beta-CuCNS (R3m): theory against experiment

### Lattice constant c
| source | value | notes |
|---|---|---|
| HSE | 16.42 Å | calculated |
| experiment | 16.449 Å | 3-layer polytype, powder X-ray diffraction |
| experiment | 16.453 Å | β, 3R, single crystal, X-ray diffraction |

### Band gap
| source | value | notes |
|---|---|---|
| HSE | 3.53 eV | calculated |
| mBEEF | 2.60 eV | calculated |
| HISS+SOC | 4.03 eV | calculated |
| r²SCAN | 2.38 eV | calculated |
| GGA-PBEsol | 2.08 eV | calculated |
| LMBJ | 2.86 eV | calculated |
| r²SCAN-L | 2.27 eV | calculated |
| TPSS | 2.43 eV | calculated |
| GW (G0W0@PBEsol) | 3.11 eV | calculated |
| GLLB-SC | 4.11 eV | calculated |
| HSE03 | 3.31 eV | calculated |
| DSH | 4.69 eV | calculated |
| LDA | 1.97 eV | calculated |
| evGW@r²SCAN | 3.69 eV | calculated |
| experiment | 3.6 eV | optical gap, β, p-type, absorption edge at 345 nm, diffuse reflectance |

### Lattice constant a
| source | value | notes |
|---|---|---|
| HSE | 3.891 Å | calculated |
| experiment | 3.857 Å | 3-layer polytype, powder X-ray diffraction |
| experiment | 3.856 Å | β, 3R, single crystal, X-ray diffraction |

### Highest zone-center phonon (calculated without LO-TO splitting)
| source | value | notes |
|---|---|---|
| GGA-PBEsol | 2191 cm⁻¹ | calculated |
| r²SCAN | 2230 cm⁻¹ | calculated |
| experiment | 2173 cm⁻¹ | 3-layer polytype, powder, Raman |